Simulation summary

formula	symmetry	method	result	lab value
Pd6PtAu	C2/m, no. 12	r2SCAN	Bader volume averaged over Pd sites 14.7 Å^3; Bader volume averaged over Pt sites 16.9 Å^3; Bader volume averaged over Au sites 17.2 Å^3	-
LiMnRuO6	C2, no. 5	r2SCAN	volume 11.6 Å^3/atom	-
TiNiRhGe	I-4m2, no. 119	r2SCAN	ħω_p 1.77 eV; rms Fermi velocity ⟨v_F²⟩^(1/2) 3.40 ×10⁵ m/s; ρ0 × λ 59.1 ×10⁻¹⁶ Ω m²; minimum plasma energy ħω_p 1.35 eV; plasma frequency along the direction where it is highest 2.39 eV; resistivity × MFP along the best axis 37.3 ×10⁻¹⁶ Ω m²	-
Sc3Ti2TaN6	C2/m, no. 12	r2SCAN	theoretical E_gap with SO coupling 0.00 eV	-
Mg3Bi2	R-3c, no. 167	r2SCAN+rVV10	G-modulus 18.6 GPa; Young's modulus E 47.7 GPa; Poisson ratio (ν) 0.28; crystal density 5.72 g/cm3; bulk modulus B 34.2 GPa; universal anisotropy index A^U 0.80	Mg3Bi2 (P-3m1): shear modulus 13.4 GPa (resonant ultrasound spectroscopy), Young's modulus 36 GPa (by resonant ultrasound spectroscopy), density 5.945 g/cm³ (298 K); Mg3Bi2 (trigonal CaAl2Si2-type, P-3m1): bulk modulus 37 GPa (300 K, equation of state fit to powder XRD)
C20H12B2Br2	P2_1/c, no. 14	r2SCAN+rVV10	zz component of the B electric-field-gradient tensor in its principal axis system -3.51 ×10²¹ V/m²; EFG asymmetry parameter η at the B site 0.98; modulus of the boron nuclear quadrupole coupling e²Qq/h 3.44 MHz; highest NQR transition frequency for B 1.98 MHz; zz component of the Br electric-field-gradient tensor in its principal axis system 39.7 ×10²¹ V/m²; EFG asymmetry parameter η at the Br site 0.48	-
La2AgGa3	P3m1, no. 156	r2SCAN	real part ε1 of the complex permittivity for 633 nm light 0.35; dielectric loss factor ε″ at 633 nm wavelength 24	-
K2InCl4F	P4/mmm, no. 123	r2SCAN+rVV10 shifted to the HSE06 gap	refractive index at 589 nm (E ⊥ c) 1.66; refractive index along the c axis at 589 nm 1.59	-